Computed values

| Formula | Space group | System | Functional | Remark | Calculated lowest direct band-gap energy E_dir [eV] | experimental value |
|---|---|---|---|---|---|---|
| CdSnO3 | Cm | - | HSE06@PBE | - | 1.650 | CdSnO3 (Pnma): optical gap 3.0 eV (at an unstated temperature) |
| MoSSe | P-6m2 | - | GW (G0W0 from PBE) | doubtful | 1.298 | - |
| BaTiO3 (BTO) | Pm-3m | in the BaTaO3 lattice | DFT (PBE) | - | 1.846 | unstrained BaTiO3 (Pm-3m): band gap 3.41 eV (thermal gap from high-temperature equilibrium conductivity (above 600 C), conductivity minimum vs PO2) |
| Ga6Te3SeS2 | - | 2D sheet | HSE06@PBE | - | 2.248 | - |
| Ga2InSc2La2N7 | Imm2 | - | DFT (PBE) | - | 0.482 | - |
| SiGe2N4 | P2_1/m | +1% (010) biaxial strain | HSE06@PBE | - | 4.235 | - |
| HfSnO4 | P-4m2 | on the lattice of HfTiO4 | GW (G0W0 from PBE) | - | 3.711 | - |
| HfSiC2 | P3m1 | under uniaxial strain of +1% in the [0001] direction | HSE06@PBE | - | 1.968 | - |
| PdSeO4 (palladium selenate) | C2/c | shear strain of +1.2% between the [100] and [010] directions | SCAN | - | 1.881 | - |
| SnHfS3Se | P3m1 | in the TiSnS3Se lattice | PBE+D3(BJ) | - | 0.928 | - |
| Ti2ZrBa3O9 | P4mm | +2.25% (001) biaxial strain | r2SCAN meta-GGA | - | 2.255 | - |
| MgCdS2 | P3m1 | - | B3LYP | - | 3.311 | - |